First-principles data

Q: What does r2SCAN+D3(BJ)-ATM give for a silicon dopant on a phosphorus site (3-fold site) in Ca$_{3}$Cu$_{2}$Zn$_{2}$P$_{4}$ (calcium copper zinc phosphide) (space group P$\bar{3}$m1, No. 164) (1/12 substitution)?
A: The substitution energy is 1.70 eV.

Task: estimate the optB88-vdW result for the (010) facet of La$_{2}$IrPd intermetallic (space group Amm2, No. 38) (t$_{film}$ = 3.9 Å) (remark: doubtful: it includes the strain energy of another functional's geometry).
Answer: surface energy 1.27 J/m2

Task: estimate the GGA-PBEsol result for Cs$_{2}$CuAuBr$_{6}$ (cesium copper gold bromide) (space group I4/mmm, No. 139).
Answer: formation energy -1.06 eV/atom

Task: estimate the GGA-PBEsol result for Ge1 S3 Sr1 (space group Pm$\bar{3}$m, No. 221).
Answer: volume 21.5 Å³/atom

Q: What does MACE-MPA-0 (machine-learned potential) give for Li8Be4SnGe3 (space group P-43m)?
A: The volume is 12.6 Å³/atom.

Task: estimate the LAK result for TaPd$_{3}$ intermetallic (space group P6$_{3}$/mmc, No. 194).
Answer: formation energy -0.30 eV/atom
In the lab, TaPd3 (I4/mmm) shows a formation enthalpy of -144.4 kJ/mol (direct synthesis calorimetry at 1473 K).

Q: What does DFT-LDA give for a neutral silicon interstitial in LaYAuSi$_{3}$ (lanthanum yttrium gold silicide) (space group Fmmm, No. 69) (24 atoms per supercell)?
A: The density of states within about 0.4 eV of the Fermi level is 0.345 states/eV per atom.

Q: What does B1WC give for Pb4 S2 Se1 Te1 (space group Cmmm, No. 65)?
A: The calculated band gap is 0.73 eV.

Task: estimate the SG4 result for a neutral missing selenium atom in AuGa$_{2}$Se$_{4}$ (gold gallium selenide) (space group P$\bar{4}$2m, No. 111) (28-atom supercell, elemental reference states) (remark: doubtful: it includes the strain energy of another functional's geometry).
Answer: formation energy 0.98 eV

Task: estimate the PET-OMat-S (machine-learned potential) result for Sr2YScAg2S2Se4 (space group C2/m).
Answer: formation energy -1.49 eV/atom

Q: What does optPBE-vdW give for a titanium dopant on a chromium site (next to 2 Br and 4 Te) in a sheet of Br1 Cr2 I1 Te2 (1/12 substitution) (remark: doubtful)?
A: The work function is 5.39 eV.

Q: What does HSE give for the (11$\bar{2}$0) facet of alpha-SrUO$_{4}$ (t$_{film}$ = 5.8 Å)?
A: The mean distance to the nearest neighbour is 2.103 Å, the distance between the film's outermost nuclei is 4.230 Å and the shortest distance between two atoms is 1.907 Å.

Q: What does GGA-PBEsol give for the (100) facet of Na$_{2}$MgSnSe$_{4}$ (sodium magnesium tin selenide) (space group I$\bar{4}$, No. 82) (t$_{film}$ = 17.2 Å)?
A: The calculated band gap is 1.65 eV.

Task: estimate the GGA-PBEsol result for Pb3 S1 Se2 (space group Cmcm, No. 63).
Answer: formation energy -0.48 eV/atom

Q: What does r²SCAN give for AuCu$_{2}$In$_{4}$ intermetallic (space group C2/m, No. 12)?
A: The volume is 20.6 Å³/atom.

Q: What does r²SCAN give for the (100) surface of CdZn4Se4Te (space group Imm2) (8.2 Å film)?
A: The surface energy is 0.34 J/m2.

Q: What does r²SCAN give for a gadolinium dopant on a lanthanum site in La$_{3}$Pt$_{2}$In$_{3}$ intermetallic (space group P$\bar{6}$2m, No. 189) (1/9 substitution) (remark: doubtful: it includes the strain energy of another functional's geometry)?
A: The substitution energy is 0.11 eV.

Task: estimate the HSE result for a bromine dopant on a tellurium site in kesterite Cu$_{2}$ZnGeTe$_{4}$ (1/16 substitution).
Answer: calculated widest gap near the Fermi level 0.361 eV and calculated gap between filled and empty levels 0.000 eV

Q: What does r²SCAN give for the (100) facet of RbO$_{8}$ (rubidium oxide) (space group C2/m, No. 12) (t$_{film}$ = 14.0 Å) (remark: doubtful: it includes the strain energy of another functional's geometry)?
A: The surface energy is 0.08 J/m2.

Task: estimate the r2SCAN+rVV10 result for the (101) facet of CaNi$_{2}$Cu$_{4}$ intermetallic (space group I4/mmm, No. 139) (t$_{film}$ = 11.3 Å).
Answer: surface energy 1.97 J/m2

Task: estimate the PBEsol+SOC result for Ge substituting for P in Mg2BiPO6 (space group Cmcm) (1 in 4).
Answer: net spin moment of the cell 1 μB, largest spin moment on one atom 0.508 μB and largest orbital moment on one atom, in size 0.000 μB

Task: estimate the SevenNet-l3i5 (machine-learned potential) result for a calcium dopant on a lanthanum site (8-fold site) in monoclinic La$_{2}$SiO$_{5}$ (1/8 substitution).
Answer: substitution energy 3.26 eV

Q: What does GGA-PBEsol give for YbCu2Si2 (space group I4/mmm)?
A: The volume is 15.2 Å³/atom.

Task: estimate the HSE12+SOC result for a (110) film of HfTiNbSn (about 12 Å thick, with Pb for the outermost Sn).
Answer: work function 4.43 eV